Computed values

Formula & Symmetry & Case & expt. & Functional & Remark & Result \\
\hline
monoclinic Al$_3$InPAsSb$_2$ & Cm, No. 8 & - & - & MACE-MPA-0 (machine-learned potential) & - & V/N 26.9 Å^3/atom \\
tetragonal Ag$_2$CdSnS$_4$ & I$\bar{4}$2m, No. 121 & - & Ag2CdSnS4 (phase not stated): formation enthalpy -0.4966 eV/atom (298 K) & PBEsol & - & ΔH$_f$ -0.36 eV/atom \\
monoclinic Li$_2$SrSnTe$_3$Se & Cm, No. 8 & - & - & PBEsol & - & isotropic aggregate V$_P$ 2.978 km/s; S-wave velocity of the polycrystalline material 1.594 km/s; θ$_D$ from elastic constants 172.2 K \\
Ru3Al2Si & Cmmm & - & - & MS0 & - & V/N 12.8 Å^3/atom \\
tetragonal RbInS$_2$ & I4/mcm, No. 140 & - & - & PET-OMAD-S (machine-learned potential) & - & incompressibility 24 GPa \\
tetragonal TiNbCoSi$_2$ & I$\bar{4}$m2, No. 119 & - & - & HSE06 & - & computed band gap 0.00 eV \\
orthorhombic Al$_3$PAs$_2$ & Imm2, No. 44 & +3% biaxial strain in the (001) plane, other dimensions held & - & r2SCAN & - & average nearest-neighbor distance 2.448 Å; smallest first-neighbour distance of phosphorus 2.419 Å; first-shell P bond distance (max.) 2.442 Å \\
orthorhombic silicon carbide & Imm2, No. 44 & - & - & MEAM (force field) & - & frequency of the lowest Γ-point optical mode (negative values denote imaginary frequencies) 341.9 1/cm \\
In3BP3Sb & Amm2 & - & - & HSE06 & - & V/N 23.6 Å^3/atom \\
Y2ScAu3O6 & C2/m & - & - & r2SCAN & - & computed band gap 2.76 eV \\
Ba4Au2AsP & P2/m & - & - & r²SCAN+D3(BJ)-ATM & doubtful & hole eff. mass (directional harmonic avg.) 1.029 m_0 \\
tetragonal SnSiO$_4$ & I$\bar{4}$, No. 82 & at 2.5 GPa & - & PET-MAD-S 1.6 (machine-learned potential) & - & V/N 16.1 Å^3/atom \\
tetragonal MnFe$_2$Co & I4/mmm, No. 139 & - & - & PBEsol & doubtful; without LO-TO splitting & highest Γ-point phonon frequency 263 1/cm \\
tetragonal BeScAlSe$_4$ & I$\bar{4}$, No. 82 & - & - & BEEF-vdW & - & frequency of the lowest Γ-point optical mode (negative values denote imaginary frequencies) 73.90 1/cm \\
layered LiCoO2 & R-3m & - & - & SCAN+rVV10 & - & computed min. direct gap 2.372 eV \\
rhombohedral TeSe$_2$ & R$\bar{3}$m, No. 166 & +1% uniaxial strain along [1-100] & - & rev-vdW-DF2 & - & energy relative to the unstrained structure 0.499 meV atom⁻¹; tension-positive uniaxial stress 0.604 GPa \\
hexagonal SrPd$_2$Al & P6$_3$/mmc, No. 194 & - & - & SCAN & - & V/N 21.7 Å^3/atom \\
CdAlSbTe & R3m & - & - & optB86b-vdW & - & V/N 32.2 Å^3/atom \\
monoclinic Y$_2$Ag$_2$SeS$_3$ & Cm, No. 8 & - & - & PET-OMAD-S (machine-learned potential) & - & incompressibility 54 GPa \\
trigonal selenium & P3$_1$21, No. 152 & -2% biaxial strain in the (0001) plane & unstrained Se (P3221): volume 27.10 Å³/atom (diffraction) & rev-vdW-DF2 & - & V/N 24.6 Å^3/atom \\
NbSiC2 & R3m & - & - & PET-OMAD-S (machine-learned potential) & - & elastic constant C$_{44}$ 47.69 GPa; VRH Poisson's ratio 0.326; isotropic aggregate V$_P$ 7.782 km/s; S-wave velocity of the polycrystalline material 3.958 km/s; θ$_D$ from elastic constants 574.1 K \\
orthorhombic TiAuZnAl & Pmmm, No. 47 & - & - & PBEsol & - & ΔH$_f$ -0.41 eV/atom \\
cubic In$_4$SbP$_3$ & Pm$\bar{3}$m, No. 221 & - & - & GFN1-xTB (tight binding) & without LO-TO splitting & highest Γ-point phonon frequency 292 1/cm \\
rhombohedral LaZnPO & R$\bar{3}$m, No. 166 & -4.5% uniaxial strain along [11-20], other dimensions held & unstrained LaZnPO (P4/nmm): band gap 1.5 eV (approximate) & HSE06 & - & computed min. direct gap 2.021 eV; energy relative to the unstrained structure 22.88 meV atom⁻¹; tension-positive uniaxial stress -9.125 GPa \\